crystal; symmetry; method; remark; result; observed
MgHf3Mo; Pm-3m; r2SCAN; -; net moment 0.13 μB per atom; -
SrMnO₂(SO₄); P1̄; r2SCAN+U; -; volume 11.6 Å³ per atom; -
cubic Laves phase LuCo2; Fd-3m; r2SCAN; -; net moment 0.73 μB per atom; -
clinopyroxene MgGeO3; C2/c; DD-RSH-CAM with spin-orbit coupling; -; calculated band gap 6.63 eV; MgGeO3 (Pbca): optical gap 5.68 eV (polycrystal, 295 K, diffuse reflectance)
Ti₂VGa; P4/mmm; r2SCAN; -; "largest atomic moment 1.76 μB; magnetisation 0.31 T; size of the spin polarisation at Fermi level 56 %; lead of parallel spins over the best other order 11 meV per magnetic atom"; -
La₂NbO₄; P2/m; r2SCAN; -; volume 16.0 Å³ per atom; -
HfMnCoAl; P4/nmm; r2SCAN; -; magnetisation μ0M in r2SCAN 0.34 T; -
Sc₃Rh₃SiS₂; P6̄2m; r2SCAN; -; bulk modulus 159 GPa; -
Mn5O8; R-3; r2SCAN+U; -; density 4.83 g/cm³; Mn5O8 (monoclinic, C2/m): density 4.85 g/cm³ (293 K)
PrCoGa₂; Cmmm; r2SCAN; 4f moments left out; net moment 0.00 μB per atom; -
Sr3Y2Sb4; P1; r2SCAN; -; calculated band gap 0.68 eV; -
GeV3OS4; P-1; r2SCAN+rVV10; -; "density 4.07 g/cm³; energy above competing phases 109 meV/atom; cohesive energy 5.03 eV/atom; states at Fermi level 0.19 per eV per atom"; -